Computed values

With rVV10, we obtain for a F atom occupying a S lattice site (next to 3 Mo) in TiMoS2Se2 in P3m1 (1 in 8) a length of lattice vector a of 3.350 angstrom, a c-axis lattice parameter of 12.45 angstrom, an average distance from the dopant site to its 3 nearest neighbors of 2.298 angstrom and a volumetric strain based on volume per atom of -1.768 %.
Calculations on In2Ga2SSe3 in P3m1 (under +1% of biaxial strain in the (0001) plane (on the ordered crystal's own axes)) with PBE+D3(BJ) yield a length of lattice vector a of 3.889 angstrom and a c-axis lattice parameter of 16.07 angstrom.
Calculations on B2 MnZn with PBE yield a length of lattice vector a of 3.026 angstrom. When it is measured, a = 3.07 Å (diffraction).
With PBEsol, we obtain for Sn substituting for In in corundum-type In2O3 in R-3c (1 in 12) a length of lattice vector a of 5.536 angstrom, a c-axis lattice parameter of 14.57 angstrom, an average distance from the dopant site to its 6 nearest neighbors of 2.131 angstrom and a volumetric strain based on volume per atom of 0.799 %.
With PBEsol, we obtain for Cd substituting for Y in YVO4 in I41/amd (16.7% Cd) a length of lattice vector a of 7.110 angstrom, a c-axis lattice parameter of 6.266 angstrom, an average distance from the dopant site to its 8 nearest neighbors of 2.422 angstrom and a volumetric strain based on volume per atom of 0.395 %.
With PBEsol, we obtain for cadmium copper germanide (CdCuGe) in Ima2 a length of lattice vector a of 5.060 angstrom, a cell parameter along the b axis of 6.315 angstrom, a c-axis lattice parameter of 6.199 angstrom, a ρ_calc of 8.336 g/cm^3, a mean NN distance of 2.615 angstrom and a minimum interatomic distance of 2.530 angstrom.
With PBE+D3(BJ), we obtain for SbP in P21 a length of lattice vector a of 3.892 angstrom, a cell parameter along the b axis of 4.188 angstrom, a c-axis lattice parameter of 5.932 angstrom, a ρ_calc of 5.548 g/cm^3, a mean NN distance of 2.573 angstrom and an average distance d_avg from Sb to the 3 nearest atoms of 2.599 angstrom.
With rev-vdW-DF2, we obtain for molybdenum tungsten selenide (MoWSe4) in P-6m2 a length of lattice vector a of 3.303 angstrom and a c-axis lattice parameter of 13.06 angstrom.
With PBEsol, we obtain for a Ge atom occupying an Al lattice site (next to 9 Al and 4 Rh) in RhCuAl6 intermetallic in P4/mmm (1 in 24) a length of lattice vector a of 2.801 angstrom, a c-axis lattice parameter of 15.22 angstrom, an average distance from the dopant site to its 13 nearest neighbors of 2.802 angstrom and a volumetric strain based on volume per atom of -0.155 %.
With PBEsol, we obtain for a B atom occupying a N lattice site (site 1 of 3) in zirconium titanium nitride (ZrTi4N5) in R-3m (5% B) a length of lattice vector a of 3.032 angstrom, a c-axis lattice parameter of 37.19 angstrom, an average distance from the dopant site to its 6 nearest neighbors of 2.144 angstrom and a volumetric strain based on volume per atom of 0.831 %.
Calculations on a S atom occupying a Se lattice site (10-fold site) in Y2Se2HI in Pmm2 (1 in 8) with PBEsol yield a length of lattice vector a of 3.750 angstrom, a cell parameter along the b axis of 3.852 angstrom, a c-axis lattice parameter of 9.578 angstrom, an average distance from the dopant site to its 10 nearest neighbors of 2.897 angstrom and a volumetric strain based on volume per atom of -0.857 %.
Calculations on In3AsSb2 in Imm2 (under -0.75% of biaxial strain in the (100) plane ({110} on the underlying cubic axes)) with PBEsol yield a length of lattice vector a of 4.486 angstrom, a cell parameter along the b axis of 4.546 angstrom and a c-axis lattice parameter of 18.93 angstrom.